Q: What does hybrid DFT (HSE06) give for Ta₅Mo₂ (space group I4/mmm)?
A: The volume is 17.2 Å³/atom.

Task: estimate the SOGGA11 result for Ra2SrS3 (space group Immm).
Answer: volume 34.4 Å³/atom

Task: estimate the DFT-LDA result for chalcopyrite AgInS2 (space group I-42d) (-1.5% biaxial strain in the (001) plane).
Answer: volume 23.2 Å³/atom
As measured, unstrained AgInS2 (I-42d) has a volume of 24.16 Å³/atom (diffraction).

Q: What does TM give for KZrO₃ (space group C2/m)?
A: The volume is 14.5 Å³/atom.

Q: What does rev-vdW-DF2 give for SnPtS₂Se₂ (space group P3̄m1) (-2% (0001) biaxial strain)?
A: The volume is 22.3 Å³/atom.

Q: What does MS0 give for In₂GeS (space group R3̄m)?
A: The volume is 22.5 Å³/atom.

Q: What does hybrid DFT (HSE06) give for NiAs-type IrSn (space group P63/mmc) (+1% biaxial strain in the (11-20) plane)?
A: The volume is 19.3 Å³/atom.
In experiments on unstrained IrSn (P63/mmc), the volume is 19.05 Å³/atom (diffraction).

Q: What does BLYP give for CdS (space group P3₁21)?
A: The volume is 24.1 Å³/atom.
In experiments on CdS (F-43m), the volume is 24.81 Å³/atom (diffraction).

Q: What does N12 give for ZrNbZn (space group I4mm)?
A: The volume is 17.9 Å³/atom.

Q: What does DFT (PBEsol) give for Ta₂NbC₂ (space group C2/c)?
A: The volume is 12.7 Å³/atom.

Q: What does SOGGA11 give for LaBi₂Sb (space group C2/m)?
A: The volume is 30.0 Å³/atom.

Q: What does vdW-DF2 give for BaSrPtO₃ (space group C2/m)?
A: The volume is 17.9 Å³/atom.

Q: What does r2SCAN+rVV10 give for LiMn₃S₄F₂ (space group P3̄m1) (uniaxial [112̄0] strain of +2%)?
A: The volume is 15.9 Å³/atom.

Q: What does DFT-LDA give for Cs₂AgAuTiS₄ (space group C222) (at 1.5 gigapascals)?
A: The volume is 24.3 Å³/atom.

Task: estimate the DFT (PBEsol) result for Hf₅Pt₃ (space group P4̄m2) (uniaxial [001] strain of +2%).
Answer: volume 18.4 Å³/atom

Task: estimate the BEEF-vdW result for TiNb₂Ru₃ (space group P4/mmm).
Answer: volume 15.6 Å³/atom

Q: What does WC give for BaMnGe (space group P4/nmm) (at 4 gigapascals)?
A: The volume is 21.6 Å³/atom.
As measured, BaMnGe (P4/nmm) at ambient pressure has a volume of 26.73 Å³/atom (diffraction).

Q: What does PET-OMAD-S (machine-learned potential) give for primitive-mixed CuAu Cu₂ZnSnS₄ (-3.6% (001) biaxial strain)?
A: The volume is 18.9 Å³/atom.
In the lab, unstrained Cu2ZnSnS4 (I-4) shows a volume of 20.02 Å³/atom (293 K, diffraction).

Task: estimate the MS-B86bl result for TiAuZnGa (space group Pmmm).
Answer: volume 15.6 Å³/atom

Q: What does DFT (PBEsol) give for Pd₄SiGe (space group Imma)?
A: The volume is 14.7 Å³/atom.

Task: estimate the DFT (r2SCAN) result for Au₄CuIn (space group P3m1).
Answer: volume 17.4 Å³/atom

Task: estimate the SevenNet-0 (machine-learned potential) result for MoRu₃ (space group Pm3̄m).
Answer: volume 14.5 Å³/atom

Task: estimate the MACE-MPA-0 (machine-learned potential) result for CaTi₂Se₅ (space group C2) (remark: doubtful: it relaxed to a cell whose proportions differ from the given one's by over 8%).
Answer: volume 25.4 Å³/atom

Q: What does DFT (r2SCAN) give for Hf₃N₄ (space group R3̄m)?
A: The volume is 11.9 Å³/atom.
When Hf3N4 (I-43d) is measured, the volume is 10.75 Å³/atom (diffraction).

Q: What does DFT (PBEsol) give for RbCdTlCl6 (space group P312)?
A: The volume is 31.8 Å³/atom.

Q: What does optB86b-vdW give for CdCN₂ (space group R3̄m) (uniaxial [112̄0] strain of +0.75%)?
A: The volume is 13.3 Å³/atom.
In experiments on unstrained CdCN2 (R-3m), the volume is 13.10 Å³/atom (diffraction).

Q: What does r2SCAN+D3(BJ)-ATM give for Mo₃S₅Se (space group P3m1)?
A: The volume is 18.5 Å³/atom.

Q: What does SCAN+rVV10 give for InGaAl₂N₄ (space group R3m) (-2.4% (0001) biaxial strain)?
A: The volume is 11.4 Å³/atom.

Q: What does Stillinger-Weber (force field) give for Hg2Cd2Se3Te (space group Pm) (-1.5% biaxial strain in the (100) plane)?
A: The volume is 28.8 Å³/atom.

Q: What does DFT (r2SCAN) give for SrGe₂S₃ (space group P3̄m1)?
A: The volume is 22.5 Å³/atom.

Q: What does hybrid DFT (HSE06) give for YPd₂Al₃ (space group P6/mmm)?
A: The volume is 17.5 Å³/atom.

Task: estimate the MS-B86bl result for CaPbCdO2Cl2 (space group Cm).
Answer: volume 22.1 Å³/atom